Calculated properties

Calculations on tetragonal YTiAl2O6 (I-42m) with mBJ yield a magnetic moment per atom of 0.10 Bohr magnetons per atom.
Calculations on CdI2-type manganese iodide (external pressure of 6 GPa) with rev-vdW-DF2 (remark: not the ground state) yield a magnetic moment per atom of 1.67 Bohr magnetons per atom.
Calculations on tetragonal Cu2CrF6 (P4_2/mnm) with r2SCAN yield a magnetic moment per atom of 0.37 Bohr magnetons per atom.
With PBE, we obtain for trigonal CoTi (P-3m1) (same cell size and shape as CoAl) a magnetic moment per atom of 0.68 Bohr magnetons per atom.
Calculations on tetragonal Mn2Ni (I4/mmm) with r2SCAN (remark: not the ground state) yield a magnetic moment per atom of 2.11 Bohr magnetons per atom.
With r2SCAN, we obtain for orthorhombic Co2ZrSnH6 (Amm2) a magnetic moment per atom of 0.29 Bohr magnetons per atom.
With PBE, we obtain for orthorhombic IrMoO4 (Cmmm) (remark: not the ground state) a magnetic moment per atom of 0.17 Bohr magnetons per atom.
Calculations on cubic CoPd3Ni2 (Fd-3m) with PBE yield a magnetic moment per atom of 0.65 Bohr magnetons per atom.
Calculations on monoclinic AgSnFe2F9 (C2/c) with PBE+U yield a magnetic moment per atom of 0.00 Bohr magnetons per atom.
With PBEsol, we obtain for monoclinic Ni4HCl (P2/m) a magnetic moment per atom of 0.32 Bohr magnetons per atom.
Calculations on CdNiCr3O8 (R-3m) with r2SCAN yield a magnetic moment per atom of 0.61 Bohr magnetons per atom.
Calculations on FeCo2Ni (C2/m) (+3% uniaxial strain along [010]) with PBE yield a magnetic moment per atom of 1.66 Bohr magnetons per atom.
Calculations on hexagonal VFe6Ge6 (P6/mmm) with PBE yield a magnetic moment per atom of 0.00 Bohr magnetons per atom.
With r2SCAN, we obtain for monoclinic Ca2CrSbO6 (P2_1/m) a magnetic moment per atom of 0.00 Bohr magnetons per atom. Experimentally, Ca2CrSbO6 (P21/c) has a saturation moment per atom of 0.236 μB (powder, 5 K, magnetometry).
Calculations on W3MoCrN5 (P3m1) (+1% uniaxial strain along [0001]) with PBEsol (remark: doubtful) yield a magnetic moment per atom of 0.06 Bohr magnetons per atom.
With PBEsol, we obtain for orthorhombic TiOHCl (Pmm2) a magnetic moment per atom of 0.26 Bohr magnetons per atom.